Computed values

Within PET-MAD-S 1.6+D3(BJ) (machine-learned potential), In2GaAlP4 (R3m) (+1.2% uniaxial strain along [11-20]) is found to have a ΔE vs. the undeformed cell of 0.977 meV atom⁻¹ and a uniaxial stress (tension positive) of 1.151 GPa.
Within optB88-vdW, Sn2CGe (P-4m2) is found to have a Debye temperature (elastic) of 296.9 K.
Within rev-vdW-DF2, AsCoO2S (Pmm2) (at 4.5 GPa) is found to have a largest single-site spin moment (m_max) of 1.555 μ_B.
magnesium germanium diarsenide (MgGeAs₂) (I4̄2d, #122) was studied in MACE-MPA-0 (machine-learned potential), where its C44 equals 29.20 GPa, its Poisson's ratio ν_H in the Hill approximation equals 0.341, its polycrystalline P-wave velocity equals 4.553 km s⁻¹, its polycrystalline transverse sound velocity equals 2.236 km s⁻¹ and its Debye temperature (elastic) equals 253.5 K.
Within MACE-MPA-0 (machine-learned potential), YAuOTe (P3m1, #156) is found to have a lowest q = 0 optical phonon frequency ν_opt (minus sign if imaginary) of 10.04 cm-1.
Within PBE, Pd2Ag3Cu2Ga (Pmmm) is found to have a ΔE_f of -0.1 eV/atom.
Within PBEsol, intermetallic Lu₂ScCd₉ (P3̄m1, #164) (cell parameters taken from Lu₂ScIn₉) is found to have an electronic DOS in a window of about ±0.4 eV centered on the Fermi energy of 0.739 states/eV per atom.
antimony tritelluride (Sb₂Te₃) (R3̄m, #166) was studied in PET-MAD-S 1.6+D3(BJ) (machine-learned potential), where its bulk elastic modulus equals 29 GPa. When it is measured, the bulk modulus is 40 GPa (equation of state with B' = 4.0).